First-principles data

Nd11Au4In9 [Cmmm] by r²SCAN => density 8.63 g/cm³, energy above competing phases -9 meV/atom, states at Fermi level 0.64 per eV per atom
Al$_4$CO$_4$ [Cmc2$_1$] by r²SCAN => energy of formation -2.51 eV/atom; vs expt.: formation enthalpy = -2303 kJ/mol (powder, 298.15 K, vapour pressure measurements)
Co$_5$Ge [Cmmm] by r²SCAN => density 8.97 g/cm³, energy above competing phases 69 meV/atom, cohesive energy 4.55 eV/atom, states at Fermi level 0.60 per eV per atom
Hf5Si3N [P63/mcm], (0001) surface by r²SCAN => surface energy 2.25 J/m2
orthorhombic BiMnO$_3$ by r²SCAN => width of the hyperbolic range of photon energy 0.00 eV, chroma C* 8, lightness L* 48.3, redness a* -1, yellowness b* -8, least plasma energy over polarisations 2.58 eV
Ca2Pd2Bi [P4/mbm], (100) surface by r²SCAN => surface energy 0.83 J/m2
CaYO$_2$(O$_2$) [Cm] by HSE => calculated least direct gap 2.30 eV
ZrSn2O6 [P-31m] by r²SCAN => energy of formation -2.39 eV/atom
Na$_4$P$_2$S$_6$ [C2/m] by a calculation of effective masses (r²SCAN on HSE06's structure, without spin-orbit coupling) => density-of-states mass of the electrons 0.73 mₑ, density-of-states mass of the holes 3.02 mₑ, mean hole mass 1.80 mₑ, electrons' least distance to the next band, among the states near their edge 0.69 eV, electron mass in the lightest direction 0.49 mₑ, electron mass in the heaviest direction 1.79 mₑ
calcium ferrite-type SrIn$_2$O$_4$ by evGW0 => calculated band gap 4.12 eV; vs expt.: band gap = 3.67 eV (orthorhombic, powder, diffuse reflectance)
ordered UGa$_{1.5}$Al$_{0.5}$ [P6$_3$/mmc] by r²SCAN => largest atomic moment 1.80 μB, magnetisation 0.00 T, size of the spin polarisation at Fermi level 0.00 %, lead of parallel spins over the best other order -98 meV per magnetic atom
Cu$_2$ZnGeTeS$_3$ [P1], temperature: 900, bands: hse06, carriers: electrons, doping: 19 by AMSET without the carriers' screening of phonons (r²SCAN's bands fitted to HSE06's, with spin-orbit coupling) => Seebeck coefficient with 10¹⁹ electrons per cm³ at 900 K by AMSET -367 μV/K, peak power factor with electrons at 900 K by AMSET 14.1 μW/(cm K²), peak power factor with electrons at 900 K by AMSET along the best axis 17.9 μW/(cm K²), ratio of the best axis's peak power factor with electrons at 900 K by AMSET to the worst axis's at that doping 1.9, peak figure of merit with electrons at 900 K for an assumed lattice 0.91